Simulation summary

Calculations on Y4AuAsSe2 (P2/m) (+1.6% uniaxial strain along [010]) with SevenNet-l3i5 (machine-learned potential) yield a volume of 25.4 Å³/atom.
Calculations on orpiment (As₂S₃) with r2SCAN+D3(BJ) yield a volume of 23.5 Å³/atom. In the lab, As2S3 (P21/c) shows a volume of 23.14 Å³/atom (diffraction).
With GGA-PBEsol, we obtain for monoclinic Zn₄Au₂Sc₈MgLi (P2/m) a volume of 18.9 Å³/atom.
With r2SCAN-L, we obtain for hexagonal Sn₂Y (P6/mmm) a volume of 27.0 Å³/atom.